HSE06 predicts that orthorhombic MnPRh(001) surface in #62 (10.5 Å slab) has a magnetization M of 1.20 μB/atom.
PBEsol+U gives tetragonal AsBaCu(110) surface in #109 (9.4 Å slab) (remark: doubtful: it includes the strain energy of another functional's geometry) a surface energy per unit area of 0.62 J/m^2.
WC predicts that rhombohedral Al$_2$LaY$_4$(10$\bar{1}$1) surface in #166 (13.5 Å slab) (remark: doubtful: it includes the strain energy of another functional's geometry) has a surface energy per unit area of 1.09 J/m^2.
HSE06 predicts that a Ta substitutional on Te in hexagonal TeO$_3$ (tellurium trioxide) in #182 (1 of 12 replaced) (remark: doubtful: the run may have ended in a false, metastable or unconverged electronic or spin state) has a calculated max. energy gap near E$_F$ of 1.730 eV and a calculated E$_{LUMO}$ − E$_{HOMO}$ of 0.000 eV. Measurements on undoped TeO3 (VF3-type rhombohedral (phase I, beta-TeO3), R-3c) find a band gap of 3.25 eV (powder).
r2SCAN predicts that a neutral As vacancy (site 1 of 2) in Ga6NP3As2 in P1 (24-atom cell, from the pure elements) has a formation enthalpy of 2.46 eV.
r2SCAN+SOC predicts that rock-salt scandium monoselenide has an electronic DOS in a window of about ±0.4 eV centered on the Fermi energy of 0.632 states/eV per atom.
r2SCAN gives hexagonal N$_4$Ta$_3$V(11$\bar{2}$0) surface in #187 (5.8 Å slab) a surface energy per unit area of 3.12 J/m^2.
optB88-vdW predicts that tetragonal Nb$_3$Ru in #123 has an electronic DOS in a window of about ±0.4 eV centered on the Fermi energy of 0.652 states/eV per atom.